Relaxed structures from a DFT study of interstitial Mo in Bi2Se3 (R-3m)

They can include metastable forms and reference structures, such as a clean host or a free molecule. Learned potentials proposed many of the starting structures, and made any amorphous part.

A periodic cell (Bi20MoSe30, charge +4, atomic moments summing to 1.9 μB), relaxed in r2SCAN+rVV10 with forces of up to 0.11 eV/Å left:
51
Lattice="-10.3616 3.5894 0 -4.1447 -4.7858 -9.76 -6.217 -5.9823 9.76" pbc="T T T"
Bi -12.496 -2.464 -7.857
Bi -8.403 -2.299 -7.849
Se -6.022 -3.443 -6.361
Se -12.604 0.149 -6.359
Se -10.389 -3.533 -6.276
Se -14.461 -3.638 -6.229
Mo -4.142 -2.394 -4.885
Se -16.637 -4.754 -3.567
Se -8.32 -4.75 -3.555
Se -12.454 -4.738 -3.539
Se -10.295 -1.26 -3.498
Se -6.04 -1.347 -3.409
Se -14.455 -0.987 -3.438
Bi -18.698 -5.986 -2.027
Bi -10.421 -5.988 -2.025
Bi -6.33 -5.958 -2.043
Bi -14.564 -5.908 -2.021
Bi -8.315 -2.485 -1.87
Bi -12.3 -2.414 -1.937
Bi -10.24 1.102 -1.92
Bi -4.13 -2.385 -1.501
Se -12.499 -7.171 -0.142
Se -8.22 -7.115 -0.129
Se -10.364 -3.6 -0.088
Se -10.383 3.53 -0.096
Se -16.542 -7.209 -0.019
Se -8.319 0.031 0.011
Se -6.279 -3.654 0.121
Se -14.496 -3.58 0.081
Se -12.361 -0.008 0.135
Se -4.115 0.058 0.089
Bi -10.368 -8.384 1.492
Bi -12.56 -4.767 1.929
Bi -16.546 -4.695 1.864
Bi -8.168 -4.811 2.036
Bi -10.295 -1.272 2.013
Bi -1.985 -1.271 1.968
Bi -14.44 -1.192 2.019
Bi -6.164 -1.194 2.019
Se -10.405 -6.193 3.431
Se -6.179 -6.02 3.549
Se -14.565 -5.92 3.49
Se -12.406 -2.442 3.53
Se -4.098 -2.343 3.541
Se -8.224 -2.426 3.561
Se -6.256 -3.64 6.211
Se -10.399 -3.542 6.222
Se -14.47 -3.647 6.268
Se -8.476 -7.327 6.352
Bi -12.364 -4.716 7.85
Bi -8.368 -4.714 7.784

A periodic cell (Bi20MoSe30, charge +2, atomic moments summing to 1.8 μB), relaxed in r2SCAN+rVV10 with forces of up to 0.13 eV/Å left:
51
Lattice="-10.3616 3.5894 0 -4.1447 -4.7858 -9.76 -6.217 -5.9823 9.76" pbc="T T T"
Bi -8.357 -2.312 -7.865
Bi -12.481 -2.399 -7.843
Se -14.479 -3.588 -6.255
Se -10.369 -3.534 -6.293
Se -6.169 -3.519 -6.275
Se -12.419 0.078 -6.198
Mo -4.126 -2.378 -4.954
Se -6.148 -1.266 -3.564
Se -16.618 -4.755 -3.525
Se -8.32 -4.76 -3.52
Se -12.431 -4.746 -3.524
Se -10.299 -1.234 -3.504
Se -14.465 -1.06 -3.54
Bi -18.683 -5.975 -1.987
Bi -10.407 -5.975 -1.972
Bi -6.315 -5.953 -1.99
Bi -14.527 -5.92 -1.977
Bi -12.342 -2.366 -1.976
Bi -8.286 -2.435 -1.907
Bi -10.279 1.158 -1.91
Bi -4.144 -2.369 -1.757
Se -12.459 -7.179 -0.073
Se -8.224 -7.107 -0.096
Se -10.37 -3.546 -0.085
Se -16.542 -7.208 -0.03
Se -14.487 -3.583 0.045
Se -8.32 0.063 -0.004
Se -4.136 0.053 0.038
Se -6.266 -3.619 0.07
Se -12.407 0.03 0.058
Bi -10.352 -8.367 1.801
Bi -12.519 -4.761 1.92
Bi -16.568 -4.703 1.869
Bi -2.01 -1.225 1.932
Bi -8.197 -4.781 1.972
Bi -14.461 -1.166 1.952
Bi -10.328 -1.215 1.963
Bi -6.184 -1.171 1.975
Se -10.392 -6.019 3.517
Se -6.193 -5.98 3.499
Se -14.544 -5.909 3.468
Se -12.427 -2.396 3.494
Se -8.259 -2.389 3.51
Se -4.126 -2.346 3.5
Se -6.235 -3.604 6.24
Se -10.381 -3.542 6.237
Se -8.385 -7.24 6.268
Se -14.495 -3.608 6.267
Bi -12.377 -4.738 7.816
Bi -8.343 -4.716 7.804
Se -16.594 -2.419 9.701

A periodic cell (Bi20MoSe30), relaxed in r2SCAN+rVV10 with forces of up to 0.13 eV/Å left:
51
Lattice="-10.3616 3.5894 0 -4.1447 -4.7858 -9.76 -6.217 -5.9823 9.76" pbc="T T T"
Bi -12.461 -2.365 -7.818
Bi -8.328 -2.346 -7.85
Se -10.359 -3.551 -6.275
Se -6.109 -3.49 -6.286
Se -14.459 -3.574 -6.242
Se -12.481 0.144 -6.17
Mo -4.128 -2.392 -4.924
Se -6.116 -1.366 -3.593
Se -14.443 -1.035 -3.572
Se -16.624 -4.751 -3.529
Se -12.438 -4.756 -3.518
Se -8.309 -4.76 -3.498
Se -10.29 -1.256 -3.509
Bi -18.674 -6 -1.993
Bi -10.4 -5.964 -1.963
Bi -6.274 -5.953 -1.982
Bi -14.528 -5.95 -1.978
Bi -12.374 -2.334 -2.009
Bi -8.25 -2.425 -1.874
Bi -10.317 1.148 -1.916
Bi -4.152 -2.41 -1.742
Se -12.488 -7.192 -0.1
Se -8.214 -7.109 -0.119
Se -10.354 -3.552 -0.051
Se -16.53 -7.238 -0.039
Se -14.502 -3.62 0.032
Se -8.332 0.055 0.023
Se -6.274 -3.659 0.108
Se -12.378 0.006 0.097
Se -4.134 0.037 0.08
Bi -10.342 -8.349 1.782
Bi -16.607 -4.759 1.852
Bi -12.48 -4.838 1.984
Bi -8.23 -4.822 1.978
Bi -14.466 -1.214 1.957
Bi -10.33 -1.229 1.975
Bi -6.196 -1.186 1.99
Bi -2.003 -1.21 1.969
Se -6.196 -6.02 3.489
Se -14.557 -5.923 3.489
Se -12.417 -2.425 3.51
Se -8.251 -2.432 3.527
Se -4.137 -2.373 3.495
Se -10.404 -6.088 3.579
Se -10.405 -3.599 6.237
Se -8.42 -7.296 6.278
Se -14.505 -3.635 6.266
Se -6.232 -3.617 6.262
Bi -12.398 -4.82 7.805
Bi -8.36 -4.773 7.789
Se -16.594 -2.429 9.684

A periodic cell (Bi20MoSe30, charge +6), relaxed in r2SCAN+rVV10 with forces of up to 0.16 eV/Å left:
51
Lattice="-10.3616 3.5894 0 -4.1447 -4.7858 -9.76 -6.217 -5.9823 9.76" pbc="T T T"
Bi -12.496 -2.46 -7.813
Bi -8.386 -2.316 -7.838
Se -10.349 -3.543 -6.27
Se -5.956 -3.463 -6.341
Se -12.607 0.085 -6.346
Se -14.453 -3.681 -6.207
Mo -4.449 -2.18 -4.804
Se -16.617 -4.773 -3.576
Se -12.421 -4.758 -3.568
Se -8.296 -4.767 -3.559
Se -2.39 -1.44 -3.479
Se -10.282 -1.298 -3.482
Se -14.5 -0.944 -3.526
Se -6.147 -1.319 -3.443
Bi -6.28 -5.948 -2.119
Bi -18.693 -5.976 -2.041
Bi -10.417 -6.039 -2.045
Bi -14.523 -5.914 -2.04
Bi -12.348 -2.439 -1.984
Bi -10.182 1.061 -1.922
Bi -8.402 -2.552 -1.792
Bi -4.054 -2.466 -1.433
Se -12.447 -7.239 -0.189
Se -8.193 -7.164 -0.12
Se -10.418 -3.618 -0.128
Se -10.359 3.513 -0.077
Se -16.522 -7.226 -0.007
Se -8.343 -0.001 -0.029
Se -6.291 -3.691 0.139
Se -14.473 -3.625 0.111
Se -12.379 -0.013 0.136
Se -4.079 0.026 0.083
Bi -10.28 -8.449 1.448
Bi -12.634 -4.78 1.915
Bi -8.086 -4.762 2.002
Bi -16.635 -4.722 1.953
Bi -1.972 -1.339 1.982
Bi -6.112 -1.182 2.02
Bi -10.266 -1.303 2.056
Bi -14.443 -1.22 2.063
Se -10.35 -6.294 3.468
Se -14.574 -5.959 3.511
Se -12.412 -2.488 3.533
Se -6.205 -6.02 3.591
Se -8.194 -2.423 3.57
Se -4.093 -2.366 3.558
Se -6.256 -3.664 6.181
Se -10.401 -3.561 6.236
Se -14.428 -3.666 6.29
Bi -8.36 -4.726 7.751
Bi -12.36 -4.642 7.95

A periodic cell (Bi20MoSe30, charge +1, atomic moments summing to 1 μB), relaxed in r2SCAN+rVV10 with forces of up to 0.12 eV/Å left:
51
Lattice="-10.3616 3.5894 0 -4.1447 -4.7858 -9.76 -6.217 -5.9823 9.76" pbc="T T T"
Bi -8.357 -2.318 -7.853
Bi -12.457 -2.38 -7.824
Se -14.476 -3.579 -6.265
Se -10.362 -3.545 -6.274
Se -6.143 -3.514 -6.286
Se -12.457 0.142 -6.194
Mo -4.126 -2.371 -4.948
Se -6.122 -1.334 -3.576
Se -14.445 -1.034 -3.557
Se -12.434 -4.753 -3.52
Se -8.315 -4.757 -3.51
Se -16.604 -4.747 -3.525
Se -10.295 -1.238 -3.519
Bi -18.669 -5.975 -1.995
Bi -10.396 -5.964 -1.963
Bi -14.528 -5.925 -1.968
Bi -6.286 -5.933 -1.989
Bi -12.351 -2.356 -1.999
Bi -8.266 -2.413 -1.901
Bi -10.281 1.161 -1.922
Bi -4.153 -2.384 -1.742
Se -12.468 -7.18 -0.073
Se -8.21 -7.092 -0.112
Se -10.37 -3.547 -0.078
Se -16.537 -7.214 -0.028
Se -14.484 -3.582 0.036
Se -8.323 0.069 -0.009
Se -6.279 -3.631 0.082
Se -12.393 0.033 0.056
Se -4.147 0.056 0.058
Bi -10.335 -8.347 1.79
Bi -12.512 -4.771 1.943
Bi -16.595 -4.729 1.861
Bi -14.472 -1.174 1.942
Bi -2.006 -1.208 1.925
Bi -8.227 -4.803 1.967
Bi -10.331 -1.214 1.954
Bi -6.196 -1.171 1.984
Se -10.41 -6.037 3.543
Se -6.195 -5.983 3.485
Se -14.55 -5.902 3.481
Se -12.426 -2.388 3.492
Se -8.274 -2.398 3.507
Se -4.126 -2.346 3.489
Se -10.381 -3.555 6.244
Se -8.406 -7.243 6.277
Se -14.499 -3.596 6.251
Se -6.24 -3.607 6.254
Bi -12.397 -4.767 7.792
Bi -8.352 -4.735 7.816
Se -16.581 -2.419 9.69

A periodic cell (Bi20MoSe30, charge +3, atomic moments summing to 2.6 μB), relaxed in r2SCAN+rVV10:
51
Lattice="-10.3616 3.5894 0 -4.1447 -4.7858 -9.76 -6.217 -5.9823 9.76" pbc="T T T"
Bi -8.384 -2.307 -7.856
Bi -12.489 -2.451 -7.849
Se -6.071 -3.472 -6.353
Se -10.378 -3.537 -6.276
Se -12.556 0.12 -6.327
Se -14.466 -3.63 -6.239
Mo -4.141 -2.393 -4.884
Se -16.627 -4.758 -3.555
Se -8.32 -4.758 -3.535
Se -12.442 -4.749 -3.529
Se -10.297 -1.26 -3.489
Se -6.087 -1.319 -3.442
Se -14.454 -1.041 -3.448
Bi -18.691 -5.989 -2.009
Bi -10.412 -5.995 -1.999
Bi -6.315 -5.957 -2.024
Bi -14.553 -5.916 -2.007
Bi -8.301 -2.479 -1.869
Bi -12.318 -2.406 -1.937
Bi -10.259 1.109 -1.913
Bi -4.126 -2.391 -1.571
Se -12.494 -7.17 -0.117
Se -8.22 -7.121 -0.114
Se -10.365 -3.598 -0.073
Se -10.376 3.528 -0.083
Se -16.549 -7.207 -0.02
Se -8.312 0.027 0.011
Se -14.495 -3.582 0.066
Se -6.28 -3.647 0.107
Se -12.366 -0.01 0.11
Se -4.122 0.059 0.076
Bi -10.372 -8.378 1.563
Bi -12.542 -4.775 1.929
Bi -16.559 -4.701 1.862
Bi -8.184 -4.811 2.017
Bi -10.306 -1.265 2
Bi -1.995 -1.26 1.957
Bi -14.448 -1.186 1.993
Bi -6.171 -1.19 2.003
Se -10.407 -6.139 3.44
Se -6.179 -6.011 3.529
Se -14.563 -5.921 3.481
Se -12.417 -2.432 3.521
Se -8.234 -2.422 3.549
Se -4.104 -2.349 3.527
Se -6.247 -3.633 6.226
Se -10.395 -3.549 6.232
Se -8.428 -7.297 6.344
Se -14.482 -3.643 6.269
Bi -12.371 -4.731 7.841
Bi -8.357 -4.723 7.794

A periodic cell (Bi20MoSe30, charge +5, atomic moments summing to 1.1 μB), relaxed in r2SCAN+rVV10:
51
Lattice="-10.3616 3.5894 0 -4.1447 -4.7858 -9.76 -6.217 -5.9823 9.76" pbc="T T T"
Bi -12.51 -2.468 -7.856
Bi -8.42 -2.289 -7.851
Se -5.977 -3.428 -6.354
Se -10.397 -3.534 -6.278
Se -12.628 0.153 -6.343
Se -14.467 -3.653 -6.229
Mo -4.169 -2.377 -4.883
Se -16.625 -4.76 -3.575
Se -8.324 -4.752 -3.563
Se -12.446 -4.735 -3.549
Se -10.297 -1.267 -3.501
Se -6.022 -1.346 -3.422
Se -14.457 -0.979 -3.445
Bi -6.323 -5.956 -2.063
Bi -18.703 -5.983 -2.034
Bi -10.42 -5.993 -2.039
Bi -14.555 -5.902 -2.03
Bi -8.315 -2.495 -1.874
Bi -12.301 -2.418 -1.941
Bi -10.223 1.091 -1.919
Bi -4.142 -2.413 -1.482
Se -12.492 -7.191 -0.149
Se -8.204 -7.113 -0.132
Se -10.363 -3.604 -0.104
Se -16.542 -7.214 -0.02
Se -8.32 0.038 0.012
Se -6.291 -3.66 0.129
Se -14.502 -3.579 0.096
Se -12.368 0.007 0.136
Se -4.112 0.054 0.096
Bi -10.339 -8.36 1.471
Bi -12.567 -4.769 1.931
Bi -16.557 -4.688 1.884
Bi -8.162 -4.808 2.049
Bi -10.297 -1.279 2.024
Bi -1.984 -1.288 1.962
Bi -14.44 -1.194 2.032
Bi -6.157 -1.191 2.022
Se -10.409 -6.196 3.435
Se -14.563 -5.917 3.5
Se -12.408 -2.449 3.537
Se -4.086 -2.339 3.548
Se -6.174 -6.015 3.561
Se -8.23 -2.419 3.569
Se -6.267 -3.646 6.198
Se -10.396 -3.53 6.224
Se -8.519 -7.348 6.34
Se -14.459 -3.644 6.27
Bi -8.369 -4.705 7.782
Bi -12.353 -4.703 7.859
Se -16.596 -2.443 9.657

A periodic cell (Bi20MoSe30, charge +6), relaxed in r2SCAN+rVV10 with forces of up to 0.12 eV/Å left:
51
Lattice="-10.3616 3.5894 0 -4.1447 -4.7858 -9.76 -6.217 -5.9823 9.76" pbc="T T T"
Bi -12.432 -2.247 -7.972
Bi -8.381 -2.381 -7.866
Se -10.514 -3.528 -6.37
Se -12.461 -0.003 -6.263
Se -6.291 -3.206 -6.164
Bi -6.358 -5.715 -5.107
Se -12.482 -4.826 -3.595
Se -10.333 -1.265 -3.599
Se -16.668 -4.799 -3.469
Se -6.26 -1.107 -3.546
Se -14.557 -1.244 -3.393
Se -8.331 -4.785 -3.323
Bi -10.388 1.18 -2.248
Bi -18.693 -5.968 -2.059
Bi -12.345 -2.57 -2.054
Bi -4.243 -2.317 -2.103
Bi -14.483 -6.035 -1.982
Bi -10.469 -6.157 -1.921
Bi -8.277 -2.29 -1.889
Bi -6.25 -5.985 -1.584
Se -12.484 -7.255 -0.117
Se -10.352 -3.592 -0.059
Se -12.467 0.137 -0.098
Se -8.381 -7.236 -0.016
Se -16.671 -7.14 -0.005
Se -14.478 -3.602 0.032
Se -6.191 -3.571 -0.009
Se -3.908 -0.136 0.032
Se -0.357 -0.148 0.031
Se -8.364 0.029 -0.048
Mo -2.084 -1.507 1.149
Bi -10.424 -1.438 1.838
Bi -6.401 -1.062 1.752
Bi -12.419 -4.921 1.93
Bi -16.591 -4.827 1.941
Bi -8.247 -4.829 1.897
Bi -14.503 -1.416 1.903
Bi -10.35 -8.368 1.973
Se -3.887 -2.187 2.808
Se -10.762 1.346 2.849
Se -14.535 -6.028 3.449
Se -8.34 -2.361 3.397
Se -10.321 -6.012 3.471
Se -6.176 -5.973 3.479
Se -12.428 -2.522 3.469
Se -8.337 -7.225 6.063
Se -14.469 -3.63 6.125
Se -6.24 -3.604 6.127
Se -10.396 -3.567 6.169
Bi -8.339 -4.814 7.623
Bi -12.488 -4.729 7.74

A periodic cell (Bi20MoSe30, charge +6), relaxed in r2SCAN+rVV10 with forces of up to 0.28 eV/Å left:
51
Lattice="-10.3616 3.5894 0 -4.1447 -4.7858 -9.76 -6.217 -5.9823 9.76" pbc="T T T"
Bi -12.213 -2.283 -7.976
Bi -8.269 -2.285 -7.759
Se -14.522 -3.553 -6.72
Se -6.247 -3.578 -6.265
Se -10.363 -3.548 -6.285
Se -12.414 0.007 -6.256
Mo -14.529 -3.555 -4.405
Se -16.405 -4.662 -3.627
Se -12.642 -4.673 -3.619
Se -14.522 -1.358 -3.636
Se -8.234 -4.796 -3.452
Se -10.391 -1.236 -3.474
Se -6.211 -1.172 -3.539
Bi -8.25 -2.333 -1.976
Bi -10.401 1.192 -2.004
Bi -18.836 -6.107 -1.921
Bi -10.177 -6.081 -1.943
Bi -4.158 -2.163 -1.881
Bi -14.436 -6.152 -1.69
Bi -12.279 -2.272 -1.669
Bi -6.32 -5.856 -1.621
Se -8.377 -7.112 -0.099
Se -4.186 0.006 -0.116
Se -12.464 -7.199 -0.038
Se -16.553 -7.131 -0.026
Se -10.379 -3.618 -0.024
Se -6.218 -3.579 0.009
Se -12.41 0.007 -0.021
Se -8.277 0.047 -0.02
Se -14.521 -3.592 0.051
Bi -10.331 -1.43 1.777
Bi -2.35 -1.042 1.806
Bi -6.321 -1.146 1.933
Bi -12.412 -4.8 1.999
Bi -16.493 -4.724 2.042
Bi -14.463 -1.182 1.954
Bi -10.331 -8.384 2.061
Bi -8.237 -4.806 2.081
Se -4.142 -2.298 3.448
Se -12.377 -2.392 3.474
Se -8.299 -2.37 3.508
Se -14.518 -5.951 3.576
Se -10.349 -5.979 3.553
Se -6.164 -5.936 3.565
Se -8.333 -7.185 6.214
Se -14.579 -3.581 6.167
Se -6.175 -3.585 6.193
Se -10.379 -3.544 6.25
Bi -8.304 -4.761 7.689
Bi -12.54 -4.736 7.69
Se -16.493 -2.331 9.646

A periodic cell (Bi20MoSe30, charge +6), relaxed in r2SCAN+rVV10:
51
Lattice="-10.3616 3.5894 0 -4.1447 -4.7858 -9.76 -6.217 -5.9823 9.76" pbc="T T T"
Bi -12.51 -2.492 -7.874
Bi -8.422 -2.291 -7.86
Se -5.966 -3.418 -6.354
Se -10.393 -3.525 -6.284
Se -12.659 0.168 -6.322
Se -14.46 -3.651 -6.221
Mo -4.141 -2.393 -4.885
Se -16.639 -4.77 -3.568
Se -8.316 -4.752 -3.577
Se -12.446 -4.725 -3.549
Se -10.306 -1.249 -3.5
Se -14.473 -0.935 -3.462
Se -5.984 -1.364 -3.445
Bi -10.429 -6 -2.061
Bi -6.352 -5.976 -2.064
Bi -18.719 -5.996 -2.031
Bi -14.561 -5.903 -2.041
Bi -8.319 -2.502 -1.894
Bi -12.292 -2.425 -1.932
Bi -10.221 1.093 -1.907
Bi -4.142 -2.399 -1.443
Se -12.478 -7.186 -0.152
Se -8.197 -7.124 -0.136
Se -10.362 -3.595 -0.115
Se -10.391 3.534 -0.093
Se -16.545 -7.225 -0.034
Se -8.315 0.046 0.027
Se -14.498 -3.585 0.107
Se -6.302 -3.646 0.129
Se -12.382 0.006 0.146
Se -4.108 0.055 0.086
Bi -10.356 -8.37 1.435
Bi -12.569 -4.756 1.925
Bi -16.54 -4.678 1.886
Bi -10.3 -1.277 2.033
Bi -1.984 -1.291 1.989
Bi -6.143 -1.183 2.025
Bi -8.146 -4.794 2.055
Bi -14.431 -1.181 2.053
Se -10.389 -6.244 3.454
Se -14.555 -5.931 3.493
Se -12.413 -2.456 3.541
Se -6.181 -6.017 3.57
Se -8.222 -2.411 3.56
Se -4.084 -2.337 3.567
Se -6.269 -3.646 6.185
Se -10.401 -3.529 6.214
Se -8.532 -7.352 6.349
Se -14.468 -3.655 6.277
Bi -8.369 -4.694 7.763
Bi -12.35 -4.687 7.867

A periodic cell (Bi38MoSe57, charge +4, atomic moments summing to 1.8 μB), relaxed in r2SCAN+rVV10:
96
Lattice="-4.1447 9.5717 -9.76 -14.5063 3.5894 0 -4.1447 11.9646 9.76" pbc="T T T"
Bi -12.443 11.906 -7.831
Bi -16.6 11.956 -7.833
Bi -6.177 8.385 -7.728
Bi -8.284 11.983 -7.738
Se -14.515 10.76 -6.283
Se -12.436 14.31 -6.309
Se -16.56 14.368 -6.315
Se -8.327 14.422 -6.287
Se -4.102 7.155 -6.235
Se -10.361 10.781 -6.23
Se -6.174 10.804 -6.245
Se -10.406 5.947 -3.516
Se -6.217 5.971 -3.531
Se -16.57 9.583 -3.477
Se -12.476 9.596 -3.525
Se -8.307 9.575 -3.537
Se -4.121 9.557 -3.526
Se -14.561 13.219 -3.491
Se -10.382 13.226 -3.508
Se -6.21 13.193 -3.529
Se -8.241 16.734 -3.457
Se -16.572 16.759 -3.502
Se -12.434 17.005 -3.371
Bi -8.295 4.77 -2.022
Bi -10.402 8.366 -2.033
Bi -6.231 8.359 -2.024
Bi -12.462 12.007 -2.007
Bi -8.309 11.985 -2.027
Bi -18.682 15.546 -2.013
Bi -12.443 4.784 -1.893
Bi -4.135 4.846 -1.93
Bi -14.486 8.384 -1.928
Bi -16.611 11.963 -1.949
Bi -6.188 15.538 -1.918
Bi -14.591 15.567 -1.934
Bi -10.239 15.55 -1.872
Bi -16.605 19.095 -1.878
Bi -8.192 19.09 -1.879
Bi -12.395 19.157 -1.436
Se -8.299 7.112 -0.119
Se -10.429 10.807 -0.12
Se -6.193 10.808 -0.094
Se -10.343 3.629 0.044
Se -6.217 3.589 -0.001
Se -2.092 3.552 -0.044
Se -12.411 7.193 -0.002
Se -4.172 7.214 -0.006
Se -14.466 10.758 0.025
Se -16.608 14.395 -0.007
Se -12.409 14.35 0.035
Se -8.314 14.367 -0.035
Se -18.623 17.912 0.007
Se -20.764 21.547 -0.025
Se -16.551 21.502 0.006
Se -8.313 21.523 0.001
Se -14.531 17.908 0.093
Se -10.293 17.908 0.12
Se -12.425 21.604 0.119
Bi -8.327 9.56 1.435
Bi -10.352 5.895 1.877
Bi -6.289 5.908 1.889
Bi -14.499 5.984 1.893
Bi -16.625 9.595 1.902
Bi -12.532 9.627 1.879
Bi -4.117 9.621 1.878
Bi -6.133 13.148 1.934
Bi -14.534 13.179 1.917
Bi -10.484 13.165 1.872
Bi -18.618 20.344 1.949
Bi -12.413 16.732 2.027
Bi -8.261 16.709 2.008
Bi -16.549 16.761 2.013
Bi -14.492 20.355 2.025
Se -14.523 8.402 3.429
Se -10.148 8.507 3.422
Se -6.431 8.494 3.358
Se -8.288 11.709 3.371
Se -16.62 11.967 3.441
Se -12.482 11.983 3.457
Se -18.658 15.547 3.502
Se -14.514 15.524 3.527
Se -10.341 15.49 3.508
Se -6.161 15.497 3.491
Se -12.415 19.141 3.538
Se -16.602 19.159 3.526
Mo -8.289 9.57 4.879
Se -6.431 10.637 6.337
Se -14.464 10.769 6.319
Se -16.561 14.332 6.331
Se -12.398 14.294 6.287
Se -8.288 14.407 6.308
Se -18.67 17.938 6.315
Se -10.147 10.649 6.401
Bi -14.46 13.139 7.86
Bi -10.291 13.235 7.869
Bi -6.228 13.25 7.881

A periodic cell (Bi38MoSe57, charge +6), relaxed in r2SCAN+rVV10 with forces of up to 0.12 eV/Å left:
96
Lattice="-4.1447 9.5717 -9.76 -14.5063 3.5894 0 -4.1447 11.9646 9.76" pbc="T T T"
Bi -16.608 11.943 -7.826
Bi -12.411 11.917 -7.796
Bi -6.172 8.401 -7.709
Bi -8.264 11.977 -7.721
Se -14.505 10.776 -6.268
Se -16.55 14.343 -6.317
Se -12.427 14.311 -6.299
Se -8.304 14.421 -6.253
Se -4.099 7.141 -6.226
Se -10.338 10.777 -6.213
Se -6.155 10.81 -6.234
Se -10.405 5.954 -3.525
Se -6.194 5.976 -3.54
Se -4.09 9.544 -3.534
Se -16.529 9.595 -3.466
Se -12.455 9.599 -3.528
Se -8.291 9.568 -3.543
Se -14.536 13.21 -3.481
Se -10.364 13.215 -3.517
Se -6.19 13.159 -3.54
Se -8.238 16.731 -3.469
Se -16.588 16.765 -3.487
Se -12.471 17.085 -3.411
Bi -8.292 4.784 -2.06
Bi -6.214 8.349 -2.039
Bi -10.386 8.374 -2.037
Bi -12.423 11.992 -2.001
Bi -8.31 11.967 -2.034
Bi -18.678 15.504 -2.027
Bi -14.591 15.574 -1.978
Bi -12.44 4.79 -1.896
Bi -4.094 4.873 -1.942
Bi -14.449 8.379 -1.925
Bi -16.585 11.978 -1.939
Bi -6.23 15.507 -1.946
Bi -10.238 15.55 -1.907
Bi -8.148 19.089 -1.854
Bi -16.7 19.068 -1.788
Bi -12.336 19.094 -1.363
Se -2.073 3.51 -0.07
Se -8.271 7.116 -0.108
Se -10.393 10.792 -0.104
Se -6.18 10.801 -0.059
Se -8.344 14.388 -0.072
Se -20.781 21.546 -0.062
Se -6.21 3.594 -0.014
Se -12.393 7.193 0.004
Se -4.152 7.199 -0.007
Se -16.555 14.396 -0.007
Se -18.645 17.905 0.029
Se -16.552 21.479 -0.003
Se -8.31 21.515 -0.003
Se -10.323 3.633 0.059
Se -14.422 10.743 0.066
Se -12.395 14.347 0.067
Se -14.537 17.893 0.096
Se -10.31 17.91 0.116
Se -12.412 21.603 0.136
Bi -8.261 9.477 1.425
Bi -10.361 5.813 1.84
Bi -10.525 13.173 1.823
Bi -14.477 5.974 1.887
Bi -16.626 9.605 1.935
Bi -12.534 9.614 1.869
Bi -4.136 9.58 1.893
Bi -14.552 13.188 1.944
Bi -6.079 13.191 1.923
Bi -6.248 5.969 1.964
Bi -8.259 16.696 2.036
Bi -16.515 16.755 2.031
Bi -18.575 20.376 1.994
Bi -14.472 20.359 2.04
Bi -12.423 16.738 2.069
Se -14.508 8.393 3.423
Se -6.365 8.457 3.366
Se -8.257 11.661 3.414
Se -10.053 8.5 3.5
Se -16.617 11.957 3.469
Se -12.465 11.967 3.451
Se -10.345 15.475 3.503
Se -6.156 15.508 3.496
Se -18.673 15.554 3.491
Se -16.599 19.164 3.544
Se -14.516 15.525 3.569
Se -12.408 19.151 3.557
Mo -8.572 9.821 4.978
Se -6.541 10.554 6.279
Se -14.458 10.752 6.328
Se -16.552 14.33 6.33
Se -12.365 14.307 6.299
Se -8.287 14.408 6.327
Se -18.667 17.94 6.321
Se -10.244 10.709 6.375
Bi -14.445 13.125 7.835
Bi -6.211 13.267 7.893
Bi -10.28 13.365 7.991

A periodic cell (Bi38MoSe57, charge +5, atomic moments summing to 1.1 μB), relaxed in r2SCAN+rVV10:
96
Lattice="-4.1447 9.5717 -9.76 -14.5063 3.5894 0 -4.1447 11.9646 9.76" pbc="T T T"
Bi -12.444 11.91 -7.827
Bi -16.605 11.959 -7.832
Bi -6.175 8.382 -7.721
Bi -8.285 11.985 -7.731
Se -14.518 10.764 -6.284
Se -12.439 14.31 -6.306
Se -16.56 14.367 -6.313
Se -8.333 14.424 -6.28
Se -4.093 7.154 -6.227
Se -10.37 10.777 -6.231
Se -6.181 10.803 -6.241
Se -10.398 5.946 -3.52
Se -6.208 5.972 -3.529
Se -16.566 9.576 -3.475
Se -12.486 9.596 -3.533
Se -8.314 9.577 -3.543
Se -4.119 9.557 -3.534
Se -14.573 13.219 -3.49
Se -10.388 13.227 -3.509
Se -6.214 13.189 -3.534
Se -8.243 16.733 -3.457
Se -16.578 16.761 -3.499
Se -12.434 17.012 -3.38
Bi -8.294 4.765 -2.03
Bi -10.405 8.368 -2.04
Bi -6.234 8.366 -2.032
Bi -16.616 11.964 -1.951
Bi -12.464 12.008 -2.011
Bi -8.315 11.986 -2.032
Bi -18.689 15.543 -2.021
Bi -12.441 4.78 -1.897
Bi -4.132 4.841 -1.932
Bi -14.48 8.377 -1.928
Bi -6.195 15.532 -1.922
Bi -14.59 15.57 -1.939
Bi -10.234 15.551 -1.867
Bi -16.613 19.095 -1.87
Bi -8.185 19.088 -1.876
Bi -12.39 19.147 -1.419
Se -8.305 7.12 -0.122
Se -10.434 10.806 -0.125
Se -6.197 10.811 -0.09
Se -2.092 3.545 -0.044
Se -10.342 3.633 0.045
Se -6.217 3.588 0
Se -12.413 7.192 0.002
Se -4.185 7.212 -0.007
Se -14.466 10.753 0.032
Se -12.407 14.344 0.038
Se -16.61 14.392 -0.008
Se -8.316 14.37 -0.038
Se -18.624 17.911 0.011
Se -20.765 21.549 -0.034
Se -16.538 21.5 0.007
Se -8.312 21.522 -0.003
Se -14.527 17.902 0.092
Se -10.288 17.908 0.125
Se -12.418 21.595 0.122
Bi -8.327 9.567 1.419
Bi -10.356 5.887 1.873
Bi -6.287 5.906 1.893
Bi -14.5 5.986 1.896
Bi -16.628 9.596 1.907
Bi -12.54 9.627 1.875
Bi -4.111 9.618 1.873
Bi -6.13 13.145 1.938
Bi -14.531 13.182 1.92
Bi -10.491 13.162 1.868
Bi -12.408 16.727 2.032
Bi -8.258 16.705 2.012
Bi -16.541 16.76 2.018
Bi -18.611 20.342 1.952
Bi -14.489 20.346 2.033
Se -14.527 8.405 3.429
Se -10.129 8.505 3.435
Se -6.448 8.503 3.364
Se -8.294 11.701 3.382
Se -16.623 11.969 3.441
Se -12.483 11.98 3.457
Se -18.652 15.542 3.499
Se -14.51 15.525 3.533
Se -10.335 15.485 3.509
Se -6.149 15.495 3.49
Se -12.408 19.135 3.544
Se -16.605 19.156 3.534
Mo -8.3 9.574 4.88
Se -6.452 10.636 6.326
Se -14.459 10.763 6.32
Se -16.558 14.327 6.329
Se -12.39 14.291 6.282
Se -8.287 14.405 6.306
Se -18.669 17.935 6.312
Se -10.132 10.64 6.4
Bi -14.458 13.134 7.852
Bi -10.291 13.243 7.874
Bi -6.225 13.251 7.882
